ZrCl3 in P63/mcm | DFT-LDA | volume: 23.7 Å³ per atom [experiment: ZrCl3 (C2/m): volume 40.84 Å³/atom (diffraction)]